Calculated properties

SevenNet-0 (machine-learned potential) gives tetragonal Ag2 Cu1 Li1 Se4 Zr1 [No. 111] a volume of 25.1 Å^3/atom. SevenNet-0+D3(BJ) (machine-learned potential) predicts that monoclinic LaY₂Sc₃O₉ (lanthanum yttrium scandium oxide) [No. 8] has a volume of 12.9 Å^3/atom. r²SCAN gives Y2Se3 [C2/c] a volume of 28.9 Å^3/atom. GGA-PBEsol predicts that Na2ThAg2Se4 [C2/m] has a volume of 24.2 Å^3/atom. HSEsol gives tetragonal Ta₃TiMo₂Pt₂ intermetallic [No. 107] a volume of 16.0 Å^3/atom. LDA gives monoclinic ordered ZnSe₀.₂₅S₀.₇₅ [No. 8] a volume of 19.3 Å^3/atom. HSE gives trigonal Na₉TaV₂Te₁₂ (sodium tantalum vanadium telluride) [No. 156] a volume of 31.5 Å^3/atom. GGA-PBEsol gives La4AgAu3Si4 [Imm2] a volume of 22.6 Å^3/atom. GGA-PBEsol gives tetragonal Ga4 Ge1 Si1 Te2 [No. 82] a volume of 26.1 Å^3/atom. r²SCAN gives tetragonal ordered In₀.₈Ga₀.₂As [No. 119] a volume of 27.3 Å^3/atom. optB88-vdW predicts that tetragonal BaYBi intermetallic [No. 139] has a volume of 37.2 Å^3/atom. r²SCAN gives HfNb5C4 [C2/m] a volume of 13.4 Å^3/atom. r²SCAN gives trigonal Br6 Cd1 Sb1 Tl1 [No. 149] a volume of 36.2 Å^3/atom. r²SCAN gives rhombohedral PdSe (palladium selenide) [No. 160] a volume of 19.2 Å^3/atom. When PdSe (P42/mbc) is measured, the volume is 19.50 Å³/atom (153 K, diffraction). GGA-PBEsol gives La2CrGa6 [Fm-3m] (remark: not the ground state) a volume of 19.5 Å^3/atom. GGA-PBEsol gives orthorhombic C2 Ga1 Hf4 Te1 [No. 38] a volume of 16.5 Å^3/atom. SevenNet-l3i5 (machine-learned potential) predicts that hexagonal ScZnIn intermetallic [No. 189] has a volume of 20.1 Å^3/atom. GGA-PBEsol predicts that tetragonal YbPb intermetallic [No. 123] has a volume of 27.4 Å^3/atom. Measurements on it find a volume of 28.72 Å³/atom (diffraction). GGA-PBEsol gives LaRh4Sn6 [I-42m] a volume of 21.1 Å^3/atom. r2SCAN+SOC predicts that tetragonal Pt₃Ge (platinum germanide) [No. 140] has a volume of 15.3 Å^3/atom. SevenNet-l3i5 (machine-learned potential) predicts that orthorhombic Ac1 Na1 Pb2 S2 Se2 [No. 44] has a volume of 28.6 Å^3/atom. r²SCAN gives hexagonal BaPdO₃ (barium palladium oxide) [No. 186] a volume of 15.1 Å^3/atom. HISS gives Li3Hg2In3S8 [P-4] a volume of 23.2 Å^3/atom. PET-MAD-S 1.6 (machine-learned potential) gives Ca2MgMoO6 [Fm-3m] a volume of 11.7 Å^3/atom.